monoclinic cuprous chromite (C2/m, monoclinic) / PBE+U / maximum local spin moment 2.924 μ_B; vs experiment: CuCrO2 (R-3m): ordered moment 2.8 μB (single crystal, for Cr, 5 K, neutron diffraction)
trigonal ordered Mg₂Ge₀.₅Si₀.₅O₄ (P3m1, trigonal) / HSEsol / theoretical minimum direct band gap 5.820 eV
tetragonal lutetium niobate (I4₁/amd, tetragonal) / MACE-MPA-0 (machine-learned potential) / volume per atom 14 Å³ per atom
cubic CsKSe (F4̄3m, cubic) / DFT-PBEsol / arithmetic mean of the Voigt and Reuss shear moduli 5.23 GPa / E_Hill 14.07 GPa / elastic tensor component C11 25.83 GPa / elastic tensor component C12 9.88 GPa / elastic tensor component C44 3.92 GPa